Calculated properties

When the Ge_{Be} defect in BeO (beryllium monoxide) in P42/mnm, no. 136 (1 in every 16 substituted) is calculated with TPSS, the theoretical largest gap near EF is 3.441 eV and the theoretical energy gap between occupied and unoccupied states is 3.441 eV. Experiment gives undoped BeO (adamantine) a band gap of 10.5 eV (300 K).
When V substituting for Zr in ZrSnS4 in P21 (1 in 4) is calculated with GW (G₀W₀@r²SCAN), the theoretical largest gap near EF is 0.831 eV and the theoretical energy gap between occupied and unoccupied states is 0.831 eV.
We ran r²SCANh on ordered In0.5Ga0.5N in Cc, no. 9 and found that its theoretical largest gap near EF is 1.502 eV and its theoretical energy gap between occupied and unoccupied states is 1.502 eV. In experiments on In0.5Ga0.5N (alloy, wurtzite, P63mc), the band gap is 1.75 eV (film, 295 K, optical absorption).
We ran HSE06 hybrid DFT on Bi substituting for Se (site 2 of 2) in Pb3SSeTe in P3m1 (1 in 6) and found that its theoretical largest gap near EF is 0.565 eV and its theoretical energy gap between occupied and unoccupied states is 0.000 eV.
When the Si_{Ge} defect in Ge2HfO9Sr3 in P-3m1, no. 164 (1 in every 6 substituted) is calculated with HSE06 hybrid DFT, the theoretical largest gap near EF is 4.432 eV and the theoretical energy gap between occupied and unoccupied states is 4.432 eV.
When the Bi_{Si} defect (site 1 of 2) in CsSiTe3 in Cc, no. 9 (1 in every 8 substituted) is calculated with HSE06 hybrid DFT, the theoretical largest gap near EF is 0.761 eV and the theoretical energy gap between occupied and unoccupied states is 0.000 eV.
When Cl6Fr2Pt in Fm-3m, no. 225 is calculated with HSE03, the theoretical largest gap near EF is 3.212 eV and the theoretical energy gap between occupied and unoccupied states is 3.212 eV.
When AgHS in C2/m, no. 12 is calculated with r²SCAN+D3(BJ), the theoretical largest gap near EF is 0.944 eV and the theoretical energy gap between occupied and unoccupied states is 0.944 eV.
When the Cu_{Sn} defect in Cl6SnZr in R-3, no. 148 (1 in every 4 substituted) is calculated with HSE06 hybrid DFT (remark: doubtful: the cells may differ in a second way, such as a distortion that only some of them made, so their differences needn't come from the stated change), the theoretical largest gap near EF is 2.159 eV and the theoretical energy gap between occupied and unoccupied states is 2.159 eV.
When Te substituting for Hf in HfO2 in P42/nmc (1 in 16) is calculated with r²SCANh, the theoretical largest gap near EF is 4.498 eV and the theoretical energy gap between occupied and unoccupied states is 4.498 eV. Experimentally, HfO2 (phase not stated) has a band gap of 6.0 eV (gate dielectric).
We ran HSE06 hybrid DFT on ordered GaP0.75As0.25 in I-42m, no. 121 and found that its theoretical largest gap near EF is 2.057 eV and its theoretical energy gap between occupied and unoccupied states is 2.057 eV. In the lab, GaP0.75As0.25 (alloy, F-43m) shows a band gap of 2.12 eV (300 K, indirect, single-crystal epitaxial film, optical measurement).
When AgCdKS2 in P2/c, no. 13 is calculated with HSE06 hybrid DFT, the theoretical largest gap near EF is 2.929 eV and the theoretical energy gap between occupied and unoccupied states is 2.929 eV. In experiments on AgCdKS2 (alloy, P-3m1), the band gap is 1.92 eV (diffuse reflectance).
When the Te_{Se} defect (next to 4 Cd) in Cd2S2SeZn in R3, no. 146 (1 in every 4 substituted) is calculated with DFT (PBEsol), the theoretical largest gap near EF is 0.642 eV and the theoretical energy gap between occupied and unoccupied states is 0.642 eV.
We ran HSE06 hybrid DFT on a neutral Ga vacancy (site 1 of 2) in YSc2Ga3N6 in C2/m (36-atom cell) and found that its theoretical largest gap near EF is 1.855 eV, its theoretical energy gap between occupied and unoccupied states is 0.000 eV and its largest atomic spin magnetic moment is 0.409 Bohr magnetons.
When the Mn_{Nb} defect (site 2 of 2) in niobium trisulphide-I (1 in every 8 substituted) is calculated with r²SCAN+rVV10, the theoretical largest gap near EF is 0.289 eV and the theoretical energy gap between occupied and unoccupied states is 0.289 eV. In the lab, undoped NbS3 (P-1) shows a band gap of 1.0 eV (photoconduction edge).
When orthorhombic yttrium indate is calculated with DFT (PBEsol), the theoretical largest gap near EF is 2.774 eV and the theoretical energy gap between occupied and unoccupied states is 2.774 eV. In the lab, YInO3 (P63cm) shows a band gap of 3.8 eV (powder, diffuse reflectance edge).